First-principles data

formula & symmetry & case & theory & remark & result & measured \\
\hline
trigonal AlAs$_3$Ga$_2$ & P3m1 & -2.4% biaxial strain in the (10-10) plane & LDA & - & E$_{strained}$ − E$_{unstrained}$ 12.84 meV atom⁻¹; mean in-plane normal stress in the tension-positive convention -3.945 GPa & - \\
BiSbSe$_3$ & - & 2D sheet & HSE06 & doubtful & conduction band minimum below the vacuum level 5.0 eV & - \\
tetragonal BaO$_6$PbRu$_2$ & P4/mmm & - & PBE & - & average DOS within approximately ±0.2 eV of the Fermi level 0.565 states/eV per atom; spin polarization around the Fermi energy 0.69 %; largest local spin magnetic moment μ$_{spin}$ 1.058 μ_B & - \\
tetragonal GaGeS$_4$Sc & I$\bar{4}$m2 & - & PBEsol & - & theoretical VBM–CBM gap 0.0 eV & - \\
hexagonal Laves phase Fe$_2$Sc & - & -1% biaxial strain in the (10-10) plane & PBEsol & - & magnetic moment 0.8 Bohr magnetons per atom & Fe2Sc (P63/mmc): net moment = 0.773 μB/atom (at 4 K, from magnetisation isotherms, on a powder) \\
hexagonal Mg$_2$O$_3$Zn & P$\bar{6}$m2 & +0.5% biaxial strain in the (0001) plane & r2SCAN & - & lattice strain perpendicular to the (0001) planes -0.393 % & - \\
tetragonal BaO$_6$SrTi$_2$ & P4mm & +1.6% uniaxial strain along [110] & PBEsol & - & a-axis lattice constant 3.962 angstrom; cell length c 7.883 angstrom; D$_{calc}$ 5.593 g cm⁻³; ⟨d$_{NN}$⟩ 2.096 angstrom; shortest Sr–X distance (X in the first shell) 2.711 angstrom; mean strain normal to the load axis -0.446 % & - \\
trigonal Al$_3$AsNP & P3m1 & - & PBEsol & - & bulk modulus 94 GPa & - \\
orthorhombic CaO$_9$Pb$_2$Zr$_3$ & Amm2 & +2% uniaxial strain along [010] & PBEsol & - & a-axis lattice constant 12.24 angstrom; unit-cell parameter b 5.935 angstrom; cell length c 5.949 angstrom; D$_{calc}$ 6.702 g cm⁻³; ⟨d$_{NN}$⟩ 2.084 angstrom; shortest Pb–X distance (X in the first shell) 2.324 angstrom & - \\
ordered Cd$_{0.5}$Zn$_{0.5}$F$_2$ & - & 2D sheet & PBEsol+D3(BJ) & - & ionization potential (IP) 8.9 eV & - \\
cubic perovskite BaO$_3$Ru & Pm$\bar{3}$m & - & revPBE & doubtful & average DOS within approximately ±0.2 eV of the Fermi level 0.529 states/eV per atom; largest local spin magnetic moment μ$_{spin}$ 1.077 μ_B & - \\
orthorhombic AuCuSn$_8$ & C222 & +1.6% uniaxial strain along [010] & vdW-DF-cx & doubtful & average DOS within approximately ±0.2 eV of the Fermi level 0.466 states/eV per atom & - \\
orthorhombic ordered W$_{0.5}$Mo$_{0.5}$N & Pmm2 & - & rev-vdW-DF2 & - & average DOS within approximately ±0.2 eV of the Fermi level 0.529 states/eV per atom; average electron speed at the Fermi level 5.416 10⁵ m/s & - \\
beta-Ag$_2$Te & P2$_1$/c & - & r2SCAN & - & smallest separation between any silver atom and another atom 2.848 angstrom & - \\
hexagonal BaSrTe$_6$Zr$_2$ & P$\bar{6}$m2 & - & PBEsol & - & V/N 33 A^3/atom & - \\
tetragonal Al$_2$O$_6$SrTi & P4/mmm & - & PBE & - & C$_{13}$ 94.84 GPa; C$_{33}$ 342.4 GPa; C$_{44}$ 113.1 GPa; VRH Poisson's ratio 0.236; v$_L$ (polycrystal) 8.527 km s⁻¹; polycrystalline transverse sound velocity 5.011 km s⁻¹ & - \\